wurtzite-derived N$_{3}$PZn$_{2}$, at the r²SCAN equilibrium geometry by evGW0 -> calculated band gap 4.65 eV; vs experiment: optical gap = 3.7 eV (at an unstated temperature, by diffuse reflectance spectroscopy, on a powder)
LuNaS$_{2}$ (space group R$\bar{3}$m) by OFR2 -> calculated band gap 2.31 eV
AlClO (space group Pmmn) by r²SCANh -> calculated band gap 7.45 eV
zircon-type LuO$_{4}$P (space group I4$_{1}$/amd) by HSE06 -> calculated band gap 7.99 eV; vs experiment: band gap = 8.27 eV (approximate value)
CsCl-type BrCs, r2SCAN+rVV10 optimized structure by CAM-B3LYP -> calculated band gap 8.64 eV; vs experiment: band gap = 7.3 eV
CsCu$_{2}$I$_{3}$ (space group Cmcm), r2SCAN+rVV10 optimized structure by HSE06 -> calculated band gap 3.20 eV
LaPdBi (space group F-43m) by vdW-DF-cx -> calculated band gap 0.28 eV; vs experiment: band gap = 0.05 eV (polycrystal, thermal activation of resistivity above room temperature)
Ba$_{2}$BiInS$_{5}$ (space group Cmc2$_{1}$) by PBE+D3 -> calculated band gap 1.44 eV; vs experiment: band gap = 1.55 eV
CsSCN (space group Pnma) by revPBE+D3 -> calculated band gap 4.46 eV
Br$_{5}$RbSn$_{2}$ (space group I4/mcm) by r²SCAN, corrected for spin-orbit coupling -> calculated band gap 2.58 eV; vs experiment: optical gap = 3.08 eV (powder, 295 K, diffuse reflectance)
NaCl-type CeN by SCAN -> calculated band gap 0.00 eV; vs experiment: band gap = 0 eV (a metal, no gap)
sphalerite-type CdTe by r²SCAN0 -> calculated band gap 2.44 eV; vs experiment: band gap = 1.44 eV
o-BH$_{4}$Li by r²SCAN0 -> calculated band gap 9.44 eV
CsHO (space group Cmc2$_{1}$) by PBE0 -> calculated band gap 6.04 eV
cyclohexasulfur (S) by r²SCAN -> calculated band gap 2.32 eV; vs experiment: S (Fddd): band gap = 2.6 eV (300 K)
rock salt BaTe, r2SCAN+rVV10 optimized structure by evGW0 -> calculated band gap 3.20 eV
perovskite GdO$_{3}$Sc by PBE0 -> calculated band gap 6.98 eV
δ-CsI$_{3}$Sn, r2SCAN+rVV10 optimized structure by LAK -> calculated band gap 2.43 eV
SrCd2Sb2 (space group P-3m1), on the r2SCAN+rVV10 structure by HSE06 with spin-orbit coupling -> calculated band gap 0.40 eV
BiGeRbS$_{4}$ (space group P2$_{1}$/c), r2SCAN+rVV10 optimized structure by r²SCAN0 -> calculated band gap 3.43 eV; vs experiment: BiGeRbS4 (monoclinic): band gap = 2.23 eV
cubic spinel Ge$_{3}$N$_{4}$, at the r²SCAN equilibrium geometry by an optimally tuned hybrid with spin-orbit coupling -> calculated band gap 3.53 eV
A-type O$_{3}$Pr$_{2}$ by PBE (remark: 4f levels left out) -> calculated band gap 3.77 eV; vs experiment: band gap = 3.8 eV (hexagonal)
tetragonal BaMoO$_{4}$, at the r²SCAN equilibrium geometry by r²SCANh -> calculated band gap 5.35 eV; vs experiment: optical gap = 4.5 eV (scheelite, powder, ball-milled 5 h at 500 rpm, crystallite size 24 nm, UV-Vis absorption)
BiPS$_{4}$ (space group Ibca), r2SCAN+rVV10 optimized structure by r²SCANh -> calculated band gap 2.33 eV
gamma-BrCu (space group F$\bar{4}$3m) by HSE06+D3 -> calculated band gap 2.22 eV; vs experiment: band gap = 3.0 eV (zincblende, direct, approximate)
orthorhombic BaCO$_{3}$ (space group Pnma) by B3LYP -> calculated band gap 6.52 eV
ferroelectric P$_{2}$S$_{6}$Sn$_{2}$ by SCAN -> calculated band gap 2.32 eV
full-Heusler GeRu$_{2}$V by OFR2 -> calculated band gap 0.00 eV
Hg$_{3}$Se$_{4}$Tl$_{2}$ (space group C2/c) by revPBE+D3 -> calculated band gap 0.90 eV; vs experiment: optical gap = 1.57 eV (at an unstated temperature)
SeO2 (space group P42/mbc) by r²SCAN0 -> calculated band gap 6.39 eV
c-BN by r²SCANh -> calculated band gap 5.76 eV; vs experiment: band gap = 6.4 eV (zincblende, 300 K, indirect)
hexagonal O$_{10}$P$_{4}$ by PBE (remark: it relaxed far from the starting structure) -> calculated band gap 5.61 eV; vs experiment: O10P4 (amorphous): optical gap = 8.6 eV (UV absorption edge)